Simulation summary

At the PET-OMat-S (machine-learned potential) level, CaCuNiP2 (space group I-4m2) (remark: without LO-TO splitting) shows a top optical phonon of 388 cm-1.
At the r2SCAN meta-GGA level, YNi4Cu (space group F-43m) shows a density of 8.163 g/cm³, a mean distance to the nearest neighbour of 2.528 Å, a lattice constant a of 6.805 Å and a mean distance from the Y site to its 16 nearest neighbours of 2.854 Å.
As measured, Cd0.2Zn0.8Se (alloy, zincblende, F-43m) has a band gap of 2.37 eV (film, 300 K, spectroscopic ellipsometry). According to optB88-vdW, Zn4CdSe5 (space group I-4m2, tetragonal) (keeping the MgZn4Se5 lattice) has a calculated band gap of 0.97 eV.
Experimentally, unstrained SiP (Cmc21) has a band gap of 1.71 eV. According to BLYP+D3, silicon phosphide (SiP) (space group R-3m, rhombohedral) (under biaxial strain of +2% in the (0001) plane) has a calculated band gap of 0.52 eV.
According to DFT-LDA, GaIn5P4Sb2 (space group C222, orthorhombic) (uniaxial [010] strain of -0.5%) has a volume of 26.8 Å³/atom.
According to optB86b-vdW, HfScO (space group P4/nmm, tetragonal) has an energy of formation of -2.09 eV/atom.
According to r²SCAN+rVV10, CoTeI (space group Pmmn, orthorhombic) (under 3 GPa pressure) has a density of states within about 0.2 eV of the Fermi level of 0.382 states/eV per atom.
According to GGA-PBEsol, Hf3ZrN4Se2 (space group Cm) has an energy of formation of -1.73 eV/atom.
According to GGA-PBEsol, BaHfV2O8 (space group P-3m1) (remark: without LO-TO splitting) has a top optical phonon of 982 cm-1.
According to GGA-PBEsol, GaCoOsHf (space group F-43m, cubic) (keeping the HfFeCoGa lattice) has a lowest optical phonon at the zone centre (negative if imaginary) of 213.9 cm⁻¹.
At the GGA-PBEsol level, YScN2 (space group Pmmn) (+1.5% biaxial strain in the (001) plane) shows a calculated band gap of 0.00 eV.
According to HSE06 hybrid DFT, BeZn5Se6 (space group P3m1) has a volume of 22.1 Å³/atom.
According to r²SCAN+SOC, InAu2Sb (space group R-3m) has a density of states within about 0.2 eV of the Fermi level of 0.433 states/eV per atom and a mean Fermi velocity of 10.78 10⁵ m/s.
At the PBEsol+SOC level, IrRh2V (space group P4/mmm, tetragonal) (remark: doubtful: it includes the strain energy of another functional's geometry) shows an energy of formation of -0.43 eV/atom.
According to r2SCAN meta-GGA, RuHfK2O6 (space group Fm-3m, cubic) has a density of 5.939 g/cm³, a mean distance to the nearest neighbour of 2.112 Å, a lattice constant a of 7.976 Å and a mean distance from the Hf site to its 6 nearest neighbours of 2.073 Å.
According to r²SCAN+SOC, HgCP2 (space group P21/c, monoclinic) has a calculated band gap of 0.75 eV.
At the GGA-PBEsol level, NiSrF6 (space group R-3m, rhombohedral) (under biaxial strain of -4.5% in the (11-20) plane) shows a static permittivity of 11.9.
According to HISS, sulfur (S) (space group C2221, orthorhombic) has a calculated smallest direct gap of 3.149 eV.
At the r2SCAN meta-GGA level, Sn3Mg4Ca4Ge (space group I4mm, tetragonal) shows a calculated band gap of 0.15 eV.
According to r2SCAN meta-GGA, Be2HgCd3Te6 (space group P3m1, trigonal) has a calculated band gap of 0.91 eV.
At the r²SCAN+D4 level, Ga7P6Sb (space group R3m, rhombohedral) shows a volume of 21.1 Å³/atom.
According to r2SCAN meta-GGA, AgAu5 (space group P-6m2, hexagonal) has a density of states within about 0.2 eV of the Fermi level of 0.274 states/eV per atom, a Drude plasma energy (mean over directions) of 8.663 eV, a Drude plasma energy (in the basal plane) of 9.180 eV, a Drude plasma energy (along c) of 7.524 eV, a resistivity times mean free path, ρλ (mean over directions) of 8.955 10⁻¹⁶ Ω m² and a resistivity times mean free path, ρλ (in the basal plane) of 7.928 10⁻¹⁶ Ω m².
According to r2SCAN meta-GGA, anti-Ruddlesden–Popper Bi2Ca4O (shear strain of +3% between the [100] and [001] directions) has a mean distance to the nearest neighbour of 2.711 Å, a shortest distance from Bi to its first shell of neighbours of 3.246 Å and a longest distance from Bi to its first shell of neighbours of 3.376 Å.
At the GGA-PBEsol level, GeSnO3 (space group R-3c, rhombohedral) shows a mean electron mass of 1.02 m_e.
According to r2SCAN meta-GGA, AlHfSr2O6 (space group Fm-3m, cubic) has an energy of formation of -3.24 eV/atom.
At the r2SCAN meta-GGA level, Al3Ga2As4Sb (space group R3m, rhombohedral) shows a mean electron mass of 0.09 m_e.
According to GGA-PBEsol, Nb2Ta3N5 (space group P-6m2, hexagonal) has a volume of 10.6 Å³/atom.
At the GAM level, Pt6MoNb (space group P-6m2, hexagonal) shows a volume of 15.8 Å³/atom.
In the lab, unstrained ZnAg (phase not stated) shows a resistivity of 6.2 μΩ cm (298 K). At the GGA-PBEsol level, ZnAg (space group R-3m) (on the lattice of AuAg) shows a phonon-limited resistivity at 300 K of 8.1 μΩ cm.
According to r²SCAN-L, Pt2Pd3 (space group I4/mmm) (+1.5% biaxial strain in the (110) plane) has a volume of 15.5 Å³/atom.
According to HSE06 hybrid DFT, SnAgCuY2 (space group Amm2, orthorhombic) (under 4 GPa pressure) has a density of states within about 0.2 eV of the Fermi level of 0.537 states/eV per atom.
At the DFT-LDA level, Al2BP2As (space group P3m1) (-0.5% biaxial strain in the (0001) plane) shows an energy relative to the unstrained cell of 0.584 meV/atom and a mean in-plane stress, positive in tension of -1.024 GPa.